Computed values

crystal  symmetry  case  theory  result  experimental value
Ca2V2O7 (calcium vanadium oxide)  C2/m  -  DFT (r2SCAN)  mass per unit volume 3.02 g/cm3; energy relative to the most stable decomposition products -47 meV per atom; cohesive energy per atom 6.05 eV/atom  -
CuAu-ordered GaAs0.5P0.5  -  -  G0W0 with spin-orbit coupling  computed electronic band gap 1.97 eV  GaAs0.5P0.5 (alloy, F-43m): band gap 2.05 eV
Na3Ca2BiO6 (sodium calcium bismuth oxide)  Fddd  -  hybrid DFT (HSE06)  computed electronic band gap 3.33 eV  -
Cu12Sc11Se36Sr12Y  C2/m  -  hybrid DFT (HSE06)  computed electronic band gap 1.58 eV  -
La2O9Si3  P6_3/m  (11-20) facet  DFT (r2SCAN)  E_surf 1.07 J/m^2  -
Zr5TiN6 (zirconium titanium nitride)  P6_3/mcm  (11-20) facet  DFT (r2SCAN)  E_surf 2.00 J/m^2  -
Th3Sb4 (thorium antimonide)  I-43d  -  r²SCAN+rVV10  modulus of elasticity in shear 47 GPa; tensile modulus 118 GPa  -
Ca6Ge2O  P21/c  interstitial Co  the study of a defect (r²SCAN, against HSE06's band edges)  E_f(defect) at EF = (EV + EC)/2 for the most favorable chemical potentials 1.73 eV; interstitial E_f at EF = Eg/2 (elemental chemical potential) 1.73 eV  -
Tl2ZnF4 (thallium zinc fluoride)  I4/mmm  -  r²SCAN+rVV10  E_f -2.24 eV/atom  -
NbGe2  P6222  -  DFT (r2SCAN)  modulus of elasticity in shear 117 GPa; tensile modulus 280 GPa  -
ZrTaOs intermetallic  P4/nmm  (110) facet  RPBE  *CO adsorption energy ΔE from RPBE -3.16 eV  -
Cs2Se4Si  C2/m  -  hybrid DFT (HSE06)  computed electronic band gap 2.89 eV  -
Y3U2O10  C2/m  -  r²SCAN+rVV10  Wulff shape elongation 1.11; flatness of the equilibrium crystal shape 1.06; relative area of the most exposed facet family in the Wulff construction 56 %; surface energy weighted by Wulff facet area fractions 1.077 J/m^2; formation energy E_f of 5 nm NPs -3.694 eV/atom; particle sphericity from the Wulff construction 0.85  -
BeAl2SiN4  Pc  -  derived from a search for surface states (r²SCAN)  fraction of the bulk semilocal band gap retained at the surface 61 %  -
GaVO4 (gallium vanadium oxide)  I-4  (100) facet  DFT (r2SCAN)  E_surf 0.66 J/m^2  -
MgCdGe2P4  I-4  -  hybrid DFT (HSE06)  computed electronic band gap 2.18 eV  -
SSb3Sc4  Cmmm  (201) facet  r²SCAN+rVV10  E_surf 0.65 J/m^2  -
ZrVO4 (zirconium vanadium oxide)  P2/c  -  hybrid DFT (HSE06)  computed lowest direct bandgap 3.02 eV  -
Mg4CdSe5  Cmc21  -  r²SCAN+rVV10  E_f -1.31 eV/atom  -
CsIn2Br3 (cesium indium bromide)  Pmc2_1  -  r²SCAN+rVV10  modulus of elasticity in shear 6 GPa; tensile modulus 16 GPa  -
V12O29  C2/m  -  r²SCAN+U  computed electronic band gap 0.00 eV  -
BaDy2O4 (barium dysprosium oxide)  Pnma  (001) facet  DFT (r2SCAN)  E_surf 0.94 J/m^2  -
RuO3  P6322  -  DFT (r2SCAN)  mass per unit volume 5.91 g/cm3; energy relative to the most stable decomposition products 79 meV per atom; cohesive energy per atom 4.53 eV/atom; D(EF) 0.33 per eV per atom  -
Gd3InO6 (gadolinium indium oxide)  R-3  -  hybrid DFT (HSE06)  computed lowest direct bandgap 5.25 eV  -
InMo3Se3 (indium molybdenum selenide)  P6_3/m  -  r²SCANh  mass per unit volume 6.67 g/cm3; energy relative to the most stable decomposition products -13 meV per atom  -
hexagonal antiperovskite Ba3NSb  -  -  a search for surface states (r²SCAN)  computed extent of unoccupied surface states into the band gap 0.06 eV; computed extent of occupied surface states into the band gap 0.00 eV; computed combined extension of occupied and unoccupied surface states into the gap 0.06 eV  -
CaO6RuSrY  Pc  (11-3) facet  DFT (r2SCAN)  E_surf 1.31 J/m^2  -
Sr3Ca2Bi3 intermetallic  P6_3/mcm  compare: mixture  PBEsol against the same mixture relaxed again  energy above the competing phase assemblage at the GGA-PBEsol level 3 meV per atom  -
clinopyroxene CaGe2O6Zn  -  -  DFT (r2SCAN)  cell volume per atom 11.9 A^3/atom  volume 12.01 Å³/atom (298 K, diffraction)
Pr2Ni2Sn intermetallic  Immm  (112) facet  RPBE  N adsorption energy (RPBE) -0.36 eV  -
Ni2B (nickel boride)  I4/mcm  (332) facet, nonmagnetic calculation  DFT (r2SCAN)  E_surf 2.54 J/m^2  -
CdI2-type HfSe2  -  nonmagnetic calculation  r²SCAN+rVV10  E_f -1.54 eV/atom  -